Formula & Symmetry & Theory & Average volume per atom [Å^3/atom] & measured \\
\hline
BeAl2SiN4 & I-4 & HSE06 & 9.3 & - \\
LuCo3O6 & C2/m & r2SCAN & 10.5 & - \\
hexagonal magnesium aluminum phosphide (MgAl$_2$P$_2$) & P6$_3$/mmc & r2SCAN+rVV10 & 19.3 & - \\
triclinic Zr$_2$Te$_4$O$_{11}$Cl$_2$ & P-1 & r2SCAN+rVV10 & 16.8 & volume = 16.95 Å³/atom (100 K, diffraction) \\
Co12CeB6 & #166 & r2SCAN & 9.8 & - \\
KMgH3 & Pm-3m & r2SCAN+rVV10 & 12.6 & volume = 13.04 Å³/atom (diffraction) \\
Sr2YSbO6 & R-3 & r2SCAN & 14.1 & - \\
TlBiTe2 & R-3m & r2SCAN+rVV10 & 34.8 & - \\
hexagonal intermetallic ScZnSn & P6$_3$/mmc & r2SCAN & 20.6 & - \\
monoclinic intermetallic Yb$_2$NiAg$_2$Zn$_4$ & Cm & r2SCAN & 17.2 & - \\
monoclinic holmium magnesium titanium oxide (Ho$_2$MgTiO$_6$) & P2$_1$ & r2SCAN & 11.2 & - \\
orthorhombic manganese iridium boride (MnIrB$_4$) & Pmm2 & r2SCAN+rVV10 & 8.6 & - \\